compound & space group & system & functional & mean atomic volume [Å³/atom] & measured \\
\hline
Br5 Ca1 Cl1 Sb1 Tl1 & P1, No. 1 & - & r²SCAN & 36.5 & - \\
Ba1 Ca1 & P4/mmm, No. 123 & - & r2SCAN+D4 & 54.0 & - \\
Bi1 Ge1 Te3 & R-3, No. 148 & - & rVV10 & 34.8 & - \\
Al3 As3 In1 P1 & Pmm2, No. 25 & at 8 GPa & r2SCAN+D3(BJ)-ATM & 21.3 & - \\
CoAuSn4 & P4/mmm & - & HSE06 & 22.0 & - \\
Cl4 K2 Yb1 & I4/mmm, No. 139 & - & r²SCAN & 32.0 & - \\
orthorhombic SiS2 & - & - & HSE06+D3 & 26.1 & volume 24.96 Å³/atom (diffraction) \\
C1 Mo2 N1 Ta2 & Pm, No. 6 & - & r²SCAN & 13.0 & - \\
Ge1 V5 & Cmmm, No. 65 & at 10 GPa & MACE-MPA-0 (machine-learned potential) & 12.7 & - \\
HfNiP & P-6m2 & -1.2% biaxial strain in the (0001) plane & PET-OMAD-S (machine-learned potential) & 14.0 & - \\
Cd1 Mg4 S1 Se4 & I-4m2, No. 119 & - & r²SCAN & 26.0 & - \\
6H-ZnS & - & at 1.5 GPa & HSE06 & 19.6 & ZnS (4-layer polytype, P63mc) at ambient pressure: volume 19.81 Å³/atom (diffraction) \\